First-principles data

crystal & symmetry & case & method & average volume per atom [Å³ per atom] & experimental value \\
\hline
strontium copper chromium fluoride SrCuCrF7 & C2/c & - & r2SCAN meta-GGA & 14.0 & - \\
vanadium rhenium bromide VReBr6 & P-31m & - & r²SCAN+U & 30.8 & - \\
cesium silver chloride Cs2Ag2Cl5 & P4/mmm & - & r²SCAN+rVV10 & 29.6 & - \\
NaLiV2Cl6 & R3 & - & r²SCAN+U & 21.3 & - \\
thallium niobium selenide TlNbSe3 & P63mc & - & r²SCAN+rVV10 & 26.9 & - \\
rubidium sodium silver oxide Rb2NaAg2O4 & Cmcm & - & r2SCAN meta-GGA & 19.8 & - \\
lutetium nitride LuN & Fm-3m & - & r²SCAN+rVV10 & 13.2 & volume = 13.53 Å³/atom (diffraction) \\
titanium chromium carbide Ti3CrC4 & Pm-3m & no spin & r2SCAN meta-GGA & 9.7 & - \\
KRu4O8 & I4/m & - & r2SCAN meta-GGA & 11.8 & volume = 11.75 Å³/atom (diffraction) \\
BaMgSiS4 & I222 & - & r2SCAN meta-GGA & 26.1 & - \\
rhombohedral LaFeO3 & - & - & r2SCAN meta-GGA & 12.1 & LaFeO3 (Pnma): volume = 12.11 Å³/atom (diffraction) \\
Cs3ICl2 & P4/mmm & - & r²SCAN+rVV10 & 38.1 & - \\